Calculated properties

Within AM05, WSrBa2O6 (#12) is found to have a ΔEf of -2.7 eV atom⁻¹. Within r²SCAN+SOC, RhLuF6 (#148) (remark: doubtful) is found to have a conduction-band effective mass of 1.92 mₑ. Zr2B (#160) was studied in HISS, where its calculated bandgap equals 0.0 eV. Within PET-OMAD-S+D3(BJ) (machine-learned potential), HgCaAsCl (#166) (remark: without LO-TO splitting) is found to have an ω_max(Γ) of 238 cm-1. Al3NP2 (#44) (at p = 20 GPa) was studied in B1WC, where its calculated bandgap equals 0.6 eV. NiPtCoMn (#47) (+1.5% biaxial strain parallel to (001), zero out-of-plane strain) was studied in WC, where its magnetic moment equals 1.5 μB per atom. Within PBEsol, Ge4MgSSe4 (#160) is found to have a mass per unit volume of 5.242 g/cc, a nearest-neighbor distance averaged over all atoms of 2.687 Å, a cell length a of 3.900 Å, a length of lattice vector c of 47.82 Å and an average distance from the Mg site to its 3 nearest neighbors of 2.569 Å. Within r2SCAN, AlCo3Mn2 (#65) (biaxially strained by +2.25% in the (100) plane) is found to have a volume per atom of 12 Å^3/atom. Within r2SCAN, AlBN2 (P-4m2) (+2% biaxial strain in the (001) plane) (remark: doubtful: two programs disagree under PBEsol) is found to have a lattice thermal conductivity parallel to c (300 K) of 56.81 W m⁻¹ K⁻¹. Within TPSS, FeAlSr2O6 (#225) (remark: not the ground state) is found to have a volume per atom of 11 Å^3/atom. ZnCd2MgS4 (#156) was studied in PET-MAD-S 1.6 (machine-learned potential), where its lowest zone-centre optic mode frequency (negative when imaginary) equals 34.41 cm-1, its average lattice thermal conductivity at room temperature equals 7.005 W m⁻¹ K⁻¹, its in-plane (⊥ c) lattice thermal conductivity at room temperature equals 8.119 W m⁻¹ K⁻¹, its lattice thermal conductivity parallel to c (300 K) equals 4.778 W m⁻¹ K⁻¹ and its average lattice thermal conductivity of the isotopically pure crystal at room temperature equals 7.239 W m⁻¹ K⁻¹. ScLuGe2O7 (#5) was studied in r2SCAN, where its calculated bandgap equals 4.8 eV. Cd4S3O (P-43m) was studied in r2SCAN, where its hole effective mass (harmonic mean over directions) equals 0.299 mₑ, its ω_max(Γ) of the simulation cell equals 374.0 cm-1 and its alloy formation enthalpy from the F-43m parent compounds CdS and CdO equals 41.04 meV atom⁻¹. Ga2In2PSb3 (#156) was studied in r²SCANh, where its calculated minimum direct energy gap equals 0.350 eV. Within PBEsol, PdY (#63) is found to have a density of electronic states g(E) within roughly 0.2 eV on either side of the Fermi level of 0.681 states/eV per atom and an average Fermi velocity of 4.859 10⁵ m/s. CdZn3S4 (R3m) (at 1.5 GPa) was studied in PBEsol, where its calculated minimum direct energy gap equals 1.572 eV. When Cd0.25Zn0.75S (alloy, P63mc) is measured, the band gap is 3.2 eV (film, optical absorption).